Calculated properties

InBi2SbTe6 (Cm, #8) by PET-OMAD-S+D3(BJ) (machine-learned potential) → bulk modulus 46 GPa
AlGaO3(11-20) surface (R3c, #161), film 4.9 angstroms in thickness by PBE+D3 → theoretical band gap 2.05 eV [experiment: AlGaO3 (alloy, R-3c): band gap = 6.45 eV (film, XPS energy-loss onset)]
ordered Cd0.75Hg0.25S0.25Te0.75 (R3m, #160) by PBEsol → lattice constant a 8.971 Å, lattice constant c 10.90 Å, density 6.245 g/cm³, mean distance to the nearest neighbour 2.655 Å, mean distance from Te to its 4 nearest neighbours 2.800 Å
AlTlSe2 (I4/mcm, #140) by PET-OMAD-S (machine-learned potential) → volume 25.3 Å³ per atom
romarchite (SnO), two-dimensional (2D) nanosheet, layer count 2 by optB88-vdW → electron affinity 3.20 eV [experiment: SnO (P4/nmm): electron affinity = 3.8 eV (printed film about 4 nm thick, UPS)]
ordered SnS0.5Se1.5 (P-1, #2) by PBE+D3(BJ) → lattice constant a 3.795 Å, lattice constant b 6.562 Å, lattice constant c 12.50 Å
Li3SbTe4 (P-43m, #215), point defect Te_Sb (q = 0), 32-atom simulation cell, with respect to the elemental phases by PET-OMat-S (machine-learned potential) → formation energy 1.11 eV
Cu2Ni(100) surface (Immm, #71), film 6.2 angstroms in thickness by PBEsol → density of states within about 0.2 eV of the Fermi level 0.789 states/eV per atom
ordered Cd0.5Mg0.5O (R-3m, #166) by r²SCAN → volume 11.2 Å³ per atom
AlB2-type NbB2 (P6/mmm, #191), point defect Vac_B (q = 0), supercell of 24 atoms, under niobium-rich conditions by SCAN (remark: doubtful: it includes the strain energy of another functional's geometry) → formation energy -0.74 eV
ordered Na0.5Li0.5Cl (P4/mmm, #123) by PBEsol → volume 19.5 Å³ per atom
TaVO5 (P21/m), (010) surface, 9.3 Å film by r²SCAN → electron affinity 5.21 eV
ordered Sn0.25Si0.25Ge0.5(11-20) surface (P3m1, #156), 6.1 Å slab, dangling bonds saturated with H by optB88-vdW (remark: doubtful: it includes the strain energy of another functional's geometry) → surface energy relative to the bulk and H2 molecules 0.300 J/m²
ordered LiGa0.5Al0.5O2(010) surface (C2/m, #12), film 4.3 angstroms in thickness by PBE+D3 → ionization potential 5.25 eV
PtMn (P4/mmm), Zn substituting for Pt, 1 in 16 by PBEsol (remark: not the ground state) → lattice constant a 2.859 Å, lattice constant c 3.505 Å, mean distance from the doped site to its 12 nearest neighbours 2.724 Å, change in volume per atom -0.503 %
VNbAs4(010) surface (Cm, #8), film 10.1 angstroms in thickness by PBE → mean distance to the nearest neighbour 2.536 Å, distance between the film's outermost nuclei 8.581 Å, shortest distance between two atoms 2.419 Å
ordered Zr0.5Hf0.5O2(100) surface (I-4m2, #119), film 8.0 angstroms in thickness by HSE06 → electron affinity 2.27 eV
A15 V3Ge (Pm-3n, #223), point defect Ge_V (q = 0), supercell of 32 atoms, under vanadium-rich conditions by LDA → formation energy 1.78 eV
ZrSSe (P3m1, #156), two-dimensional (2D) nanosheet, layer count 5 by PBE+D3(BJ) → theoretical band gap 0.43 eV [experiment: bulk ZrSSe (alloy, P-3m1): band gap = 1.32 eV (optical absorption)]
RuIr (R-3m), (11-20) surface, 4.0 Å film by PBEsol → work function 4.74 eV
MoCrB4 (R-3m) by SevenNet-l3i5 (machine-learned potential) → shear modulus (Hill average) 139.6 GPa, Young's modulus (Hill average) 359.8 GPa, elastic constant C11 457.0 GPa, elastic constant C12 184.8 GPa, elastic constant C13 190.4 GPa, elastic constant C33 515.0 GPa
ordered MgI0.75Br1.25 (Cm, #8) by PBE+D3(BJ) → mean electron effective mass 0.28 electron masses
Zr2GaBiTe2 (P-4m2), neutral Ga-on-Te antisite, 24-atom cell, from the pure elements by rev-vdW-DF2 (remark: doubtful: it includes the strain energy of another functional's geometry) → formation energy 1.41 eV
SrBiO2I (Cmcm), (100) surface, 5.9 Å film by PBE → electron affinity 3.57 eV